## SeTeZn₂ (P2)
SevenNet-l3i5 (machine-learned potential) results
atomic volume: 24.1 Å^3/atom

## HfZrGe2O8 (I-4)
DFT-PBEsol results
atomic volume: 10.4 Å^3/atom

## BrCl₂K₃ (P6̄m2)
MS2 results
atomic volume: 32.7 Å^3/atom

## AlGa₂InO₆ (R3)
DFT-PBEsol results
atomic volume: 10.1 Å^3/atom

## K2MoCl3Br3 (R3m)
DFT-PBE results
atomic volume: 30.8 Å^3/atom

## Ir₂MoSi₂Zr (Pmc2₁), at 4 GPa
DFT-r2SCAN results
atomic volume: 14.8 Å^3/atom

## CGa₃Ni₉ (P4/mmm), +1.5% (001) biaxial strain
PET-OMat-S (machine-learned potential) results
atomic volume: 11.3 Å^3/atom

## NbO₆Pb₂Zr (P4/mmm)
CHGNet 0.3.0 (machine-learned potential) results
atomic volume: 14.4 Å^3/atom

## MoSi₆W₂ (C222), +3% (001) biaxial strain
DFT-PBEsol results
atomic volume: 13.9 Å^3/atom

## NbO₅Ta (Pmm2), uniaxial [001] strain of +1%
DFT-PBE results
atomic volume: 12.8 Å^3/atom

## Ni4B3 (C2/c), -1% biaxial strain in the (001) plane
MACE-MPA-0 (machine-learned potential) results
atomic volume: 8.3 Å^3/atom
experiment: unstrained Ni4B3 (C2/c): volume = 8.52 Å³/atom (diffraction)

## δ′-NNb, initialized in form 2 of P63/mmc
DFT-PBEsol results
atomic volume: 10.4 Å^3/atom
experiment: volume = 10.55 Å³/atom (diffraction)

## Mn (Fm3̄m)
DFT-PBEsol results
atomic volume: 10.4 Å^3/atom
experiment: Mn (I-43m): volume = 12.21 Å³/atom (298 K, diffraction)

## AgIn (P6̄m2), uniaxial [112̄0] strain of +0.75%
PET-MAD-S 1.6 (machine-learned potential) results
atomic volume: 20.7 Å^3/atom

## Ag₃AsCa₃P₂ (P6̄)
DFT-PBEsol results
atomic volume: 19.6 Å^3/atom

## rock-salt NZr
revPBE results
atomic volume: 12.3 Å^3/atom
experiment: volume = 11.99 Å³/atom (diffraction)

## MgMnSc2 (Pmm2), at 8 GPa
DFT-PBEsol results
atomic volume: 17.6 Å^3/atom

## Al₂AsGaInP₃ (Amm2), ordered Amm2 structure with 100% unlike-atom pairs
GFN1-xTB (tight binding) results
atomic volume: 22.7 Å^3/atom

## BiSbSe3 (P21/m)
PET-OMAD-S+D3(BJ) (machine-learned potential) results
atomic volume: 25.7 Å^3/atom

## BrCl₅Cs₂Tl₂ (I4mm), uniaxial [100] strain of -1.2%
DFT-PBEsol results
atomic volume: 34.5 Å^3/atom

## Al₄CuPt (I422)
MACE-MPA-0 (machine-learned potential) results
atomic volume: 15.6 Å^3/atom

## CGe₂Si (P4̄m2), +2% (100) biaxial strain
LAK results
atomic volume: 17.5 Å^3/atom

## Ca₆GeO₂Si (Imm2), uniaxial [100] strain of +1.6%
MACE-MPA-0 (machine-learned potential) results
atomic volume: 21.8 Å^3/atom

## In3Ga2AlN6 (Cm)
DFT-PBE results
atomic volume: 13.6 Å^3/atom

## GaInSb₂ (P3m1)
DFT-PBE results
atomic volume: 33.3 Å^3/atom

## Ge₅Si₃ (P3m1), at 2 GPa
PET-MAD-S 1.6 (machine-learned potential) results
atomic volume: 21.2 Å^3/atom

## cubic NSc
DFT-PBEsol results
atomic volume: 11.1 Å^3/atom
experiment: volume = 11.46 Å³/atom (diffraction)

## B₃InN₂P₂ (Pmm2)
PET-OMAD-S+D3(BJ) (machine-learned potential) results
atomic volume: 13.3 Å^3/atom

## MgS₃TeZn₃ (P3m1)
PBE+D3(BJ) results
atomic volume: 22.7 Å^3/atom

## YNbTe2 (P-3m1)
DFT-PBE results
atomic volume: 24.9 Å^3/atom

## CaMnSe₂ (I4₁/amd)
DFT-PBE results
atomic volume: 23.1 Å^3/atom

## GaSe (I4/mcm), uniaxial [110] strain of -1.2%
DFT-r2SCAN results
atomic volume: 23.6 Å^3/atom
experiment: unstrained GaSe (P63/mmc): volume = 24.13 Å³/atom (diffraction)